Ti3FeCoIr in I4/mmm by PET-OMat-S (machine-learned potential) → G_Hill 66.50 GPa, VRH Young's modulus 177.4 GPa, largest normal-mode wavenumber at the simulation cell's Brillouin-zone center 293.8 cm-1, enthalpy of mixing ΔH_mix from the P4/mmm end members Ti3FeIr2 and Ti3FeCo2 -19.65 meV atom⁻¹, Poisson's ratio νH in the Hill approximation 0.334, longitudinal sound speed in the polycrystalline material 5.451 km/s
YFeCrSi2 in I-4m2, (100) surface, 7.7 Å film by TASK → near-Fermi-level density of states (DOS, window half-width ≈ 0.2 eV) 0.581 states/eV per atom, spin polarization P close to the Fermi level 5.43 %, largest local magnetic moment (spin contribution) 3.717 μB
rhombohedral MgSc3Fe8 in R3m, no. 160, neutral Mg on the Sc site (next to 12 Fe, 1 Mg and 3 Sc), 36-atom cell by N12 → near-Fermi-level density of states (DOS, window half-width ≈ 0.4 eV) 1.095 states/eV per atom, spin polarization P close to the Fermi level -15.06 %, total spin magnetic moment of the cell 36.81 μB, largest local magnetic moment (spin contribution) 1.811 μB
(110)-oriented tetragonal WPt2Cu surface in P4/mmm, no. 123, 5.9 Å film by DFT (LDA) (remark: doubtful: it includes the strain energy of another functional's geometry) → E_surf 2.90 J/m^2
LaAuAl in Imm2 by HSE12s → theoretical energy band gap 0.00 eV
monoclinic SrCuTaS4 in P2_1/m, no. 11, neutral missing S atom (site 2 of 3), 28-atom cell by DD-RSH-CAM → theoretical largest gap near EF 2.952 eV, theoretical energy gap between occupied and unoccupied states 2.952 eV
monoclinic WO3 in P2_1/c, no. 14, La-for-W substitution (site 2 of 2), 1 in 8 by DFT-r2SCAN → length of lattice vector b 7.578 Å, average nearest-neighbor distance at the 6-coordinate dopant site 2.374 Å
hexagonal ScAuAl in P-62c, no. 190 by vdW-DF3-opt2 → near-Fermi-level density of states (DOS, window half-width ≈ 0.4 eV) 0.459 states/eV per atom
orthorhombic K2VCl3F in Immm, no. 71 by HSE12 (remark: not the ground state) → theoretical largest gap near EF 4.028 eV, theoretical energy gap between occupied and unoccupied states 4.028 eV, largest local magnetic moment (spin contribution) 2.412 μB
cubic Hf4Ru7Ge6 in Im-3m, no. 229, neutral missing Ru atom (12-fold site), 34-atom cell, from the pure elements by DFT-HSE06 (remark: doubtful: it includes the strain energy of another functional's geometry) → E_form 2.64 eV
tetragonal CaCo2As2 in P4/nmm, no. 129 by DFT (LDA) → near-Fermi-level density of states (DOS, window half-width ≈ 0.2 eV) 0.669 states/eV per atom, spin polarization P close to the Fermi level 9.31 %, largest local magnetic moment (spin contribution) 0.449 μB; vs measured: CaCo2As2 (I4/mmm): ordered moment 0.37 μB (for Co, 10 K, saturation magnetisation)
tetragonal TiVZn4 in P4/mmm, no. 123 by MACE-MPA-0 (machine-learned potential) → bulk elastic modulus 102 GPa
Mn2HfWO8 in Cmmm, (010) surface, 7.0 Å film by DFT-HSE06 (remark: not the ground state) → ionization energy 7.91 eV
orthorhombic TaWS4 in Pmma, no. 51 by optPBE-vdW → near-Fermi-level density of states (DOS, window half-width ≈ 0.4 eV) 0.460 states/eV per atom
rhombohedral Ge2O3 in R-3, no. 148 by rev-vdW-DF2 → heat of formation -1.61 eV atom⁻¹
monoclinic ordered In0.5Ga0.5Te0.25Se0.5S0.25 in Pm, no. 6 by rev-vdW-DF2 → electron effective mass 0.10 m_e
trigonal MgYAlGe2 in P3m1, no. 156 by DFT-r2SCAN → near-Fermi-level density of states (DOS, window half-width ≈ 0.4 eV) 0.132 states/eV per atom
orthorhombic Ti4In in Immm, no. 71 by PET-MAD-S 1.6 (machine-learned potential) → G_Hill 44.52 GPa, VRH Young's modulus 115.1 GPa, Poisson's ratio νH in the Hill approximation 0.292, longitudinal sound speed in the polycrystalline material 5.181 km/s, polycrystalline shear wave velocity 2.807 km/s, Debye temperature derived from elastic moduli 355.8 K
hexagonal RbZnP in P-6m2, no. 187, Ge-for-P substitution, 1 in 12 by DFT-r2SCAN (remark: doubtful) → substitution energy 1.86 eV
orthorhombic Mo4Co3 in Cmmm, no. 65, neutral Mo on the Co site, 28-atom cell, Co-rich by DFT-HSE06 (remark: doubtful: it includes the strain energy of another functional's geometry) → E_form -0.94 eV
(100)-oriented tetragonal UOSe surface in P4/nmm, no. 129, 7.6 Å film by PBEsol+SOC → magnetic moment per atom 0.55 Bohr magnetons per atom
(100)-oriented tetragonal Cs2CuAuBr6 surface in I4/mmm, no. 139, 11.3 Å film by DFT-HSE06 → theoretical Eg (direct) 1.533 eV
AsP5, Sb substituting for P (site 2 of 5) in a sheet, 1 in 25 by DFT-HSE06 → theoretical largest gap near EF 1.592 eV, theoretical energy gap between occupied and unoccupied states 1.592 eV
monoclinic Cd2ZnS2Se in Cm, no. 8 by GW (G0W0 from r²SCAN) → theoretical largest gap near EF 1.920 eV, theoretical energy gap between occupied and unoccupied states 1.920 eV
β-Mn-type Mo3Al2C, P-for-C substitution, 1 in 4 by HISS → near-Fermi-level density of states (DOS, window half-width ≈ 0.4 eV) 0.479 states/eV per atom
(100)-oriented beta-NaFeO2-type MgSnN2 surface, 11.8 Å film by HISS → ionization energy 5.68 eV
tetragonal Cu3SbSe4 in I-42m, no. 121, Ga-for-Cu substitution (site 2 of 2), 1 in 12 by PET-MAD-S 1.6 (machine-learned potential) → substitution energy -0.48 eV
Hf5ZrC3N3 in Amm2 by DFT-HSE06 → near-Fermi-level density of states (DOS, window half-width ≈ 0.4 eV) 0.181 states/eV per atom
Ti3VFe4 in P4/mmm, (110) surface, 8.2 Å film by DFT-r2SCAN (remark: doubtful) → magnetic moment per atom 0.27 Bohr magnetons per atom
LiZrPdIn in F-43m, Pb substituting for In, 1 in 8 by PET-OMat-S+D3(BJ) (machine-learned potential) → substitution energy 0.57 eV
TaSnS3Se in P3m1 by DFT (LDA) → near-Fermi-level density of states (DOS, window half-width ≈ 0.4 eV) 0.302 states/eV per atom
monoclinic ordered In0.375Ga0.625N in Cm, no. 8, neutral missing Ga atom (site 3 of 3), 32-atom cell by DFT-r2SCAN → average nearest-neighbor outward relaxation at the defect site 0.266 Å, maximum host-atom displacement 0.310 Å